First-principles data

compound  symmetry  case  functional  remark  result  measured
ScMg2O3  Immm  -  r2SCAN  -  bulk modulus B_0 163 GPa  -
Ag2K2GeS4  Fddd  (011) surface  r2SCAN  on (011), next to Ag and S  dissociative adsorption barrier of gas-phase H2 (r2SCAN) 1.371 eV; r2SCAN dissociative adsorption energy of H2 (adjacent fragments) 1.24 eV; r2SCAN transition-state energy for H2 dissociation 1.37 eV  -
KLiZnP2O7  P21/c  -  r2SCAN  -  volume 13.3 Å³/atom  KLiZnP2O7 (Pmc21): volume = 13.45 Å³/atom (diffraction)
NbCaO3  Pnma  -  HSE06  -  ΔH_f -2.87 eV/atom  -
cubic perovskite VSrO3  -  (210) surface  r2SCAN  -  E_surf 1.21 J m⁻²  -
GaYBa2Te5  Cmc21  -  the study of doping limits (r2SCAN+rVV10, against HSE06's band edges)  -  n-type dopability limit below the conduction-band minimum (CBM) -0.458 eV; E_pin(p-type) − E_VBM 0.05 eV  -
Hf4BN3  Pm-3m  -  r2SCAN  -  mass per unit volume 13.15 g/cc; decomposition energy (negative if stable) 0 meV atom⁻¹; cohesion energy 7.42 eV/atom; electronic DOS g(E_F) 0.26 per eV per atom  -
BaHfB2O6  R-3  -  r2SCAN  -  theoretical energy band gap 5.42 eV  -
Ni15FeSb4  P4/mmm  -  r2SCAN  -  elongation of the crystal's equilibrium form 1; Wulff shape flatness 1.09; average surface energy of the equilibrium crystal shape 1.43 J m⁻²; E_form (5 nm NP) 0.058 eV/atom  -
CuNi2Ba2N2  Cmce  -  r2SCAN  -  volume 19.7 Å³/atom  -
MnTe7S8O32  P1  -  HSE06  -  theoretical SOC-corrected band gap 1.92 eV; mass per unit volume 3.90 g/cc; decomposition energy (negative if stable) 156 meV atom⁻¹  -
K2NiF4-type SnBa2O4  -  ion: O, by: vacancy, directions: 1  a learned potential (on structures that it relaxed and DFT didn't)  -  O vacancy migration barrier along the lowest-energy path (machine-learning potential) 0.52 eV  -
Sn4Sr4O11  P1  -  r2SCAN  -  mass per unit volume 6.17 g/cc; decomposition energy (negative if stable) 75 meV atom⁻¹; cohesion energy 5.05 eV/atom  -
MgBaO2  R-3m  (11-23) surface  r2SCAN  -  VBM depth below vacuum 2.87 eV  -
TlPd6Zr  P4/mmm  (113) surface  r2SCAN  -  E_surf 1.53 J m⁻²  -
IrIn24As7Se24  Cm  -  HSE06  -  theoretical energy band gap 1.14 eV  -
Os3W  P63/mmc  (10-13) surface  r2SCAN+rVV10  -  E_surf 3.84 J m⁻²  -
Co9Zr2Th  R-3m  -  r2SCAN  -  mass per unit volume 9.35 g/cc; decomposition energy (negative if stable) 46 meV atom⁻¹; cohesion energy 5.13 eV/atom; electronic DOS g(E_F) 1.03 per eV per atom  -
Ba2ZnP2O8  C2/m  -  DD-RSH-CAM  -  theoretical DD-RSH-CAM band gap 8.09 eV  -
BaYCuSe3  Cmcm  -  r2SCAN+rVV10  -  elongation of the crystal's equilibrium form 1.06; Wulff shape flatness 1.079; largest {hkl} Wulff area fraction 47 %; average surface energy of the equilibrium crystal shape 0.64 J m⁻²; E_form (5 nm NP) -1.723 eV/atom; sphericity of the equilibrium crystal shape 0.90  -
SnLa2CaO6  R-3  -  r2SCAN  -  mass per unit volume 6.11 g/cc; decomposition energy (negative if stable) 32 meV atom⁻¹; cohesion energy 6.10 eV/atom  -
CaMgAl  Imma  (031) surface  r2SCAN  -  E_surf 0.86 J m⁻²  -
orthorhombic perovskite ZrCaS3  -  -  HSE06  -  net magnetic moment μ 0.00 μB/atom  -
Mo5Tl4O17  P-1  -  r2SCAN  -  ΔH_f -1.88 eV/atom  -